Computed values

compound; symmetry; case; functional; remark; result; measured
Sn2Si4C5Ge; P3m1; -; DFT (PBEsol); -; density of states within about 0.4 eV of the Fermi energy 0.164 states/eV per atom; -
BaMg2Bi2; P-3m1; -; r2SCAN+rVV10; -; calculated bandgap energy 1.0 eV; -
Hg₄Te₃Se; P4̄3m; -; DFT (PBE); doubtful; "longitudinal sound speed in the polycrystalline material 2.588 km s⁻¹; transverse elastic wave velocity in the polycrystal 1.188 km s⁻¹; θ_D^el 121.5 K"; -
ZnSnAl₄O₈; C2/m; -; SevenNet-l3i5 (machine-learned potential); -; lowest Γ-point phonon frequency excluding acoustic modes (imaginary reported as negative) -143.1 cm⁻¹; -
rock-salt AlP; -; -; revPBE+D3(BJ); -; bulk modulus K 117 GPa; AlP (F-43m): bulk modulus 95 GPa
θ-CuGa₂; -; -; DFT (PBE); -; "a 2.857 Å; length of lattice vector c 5.870 Å; crystallographic density D_x 7.034 g cm⁻³; average distance from each atom to its closest neighbor 2.564 Å; shortest Ga–neighbor distance in the first coordination shell 2.536 Å; maximum first-shell bond length around gallium 2.857 Å"; a = 2.83, c = 5.84 Å (tetragonal, cell with 3 atoms)
ScPdSn; F4̄3m; -; DFT-LDA; -; "elastic tensor component C44 33.63 GPa; ν_H 0.356; longitudinal sound speed in the polycrystalline material 4.702 km s⁻¹; transverse elastic wave velocity in the polycrystal 2.222 km s⁻¹; θ_D^el 272.2 K"; -
In₃Cu₅O₄; Pm; at a pressure of 1.5 GPa; HSE06 hybrid DFT; doubtful: the step to a band edge, which was taken from another method's bands, may not hold here; calculated smallest valence-to-conduction band gap at the same k-point 0.660 eV; -
TiSiO₄; F4̄3m; -; DFT (PBE); -; volume 21 A^3/atom; -
defect chalcopyrite CdGa2Se4; I-4; -2% biaxial strain in the (001) plane; r2SCAN meta-GGA; -; m_e* 0.17 mₑ; unstrained CdGa2Se4 (I-4): electron mass 0.14 m_e (single crystal, 13 K, analysis of measured exciton spectra)
LaB₁₂Pb; P4/mmm; -1% biaxial strain parallel to (001); DFT (PBEsol); -; volume 10 A^3/atom; -
Ge₄SSe₃; Pm; -1.6% biaxial strain parallel to (001); rev-vdW-DF2; -; "a 4.319 Å; unit-cell parameter b 3.777 Å; length of lattice vector c 10.97 Å; crystallographic density D_x 5.194 g cm⁻³; average distance from each atom to its closest neighbor 2.533 Å; shortest Ge–neighbor distance in the first coordination shell 2.440 Å"; -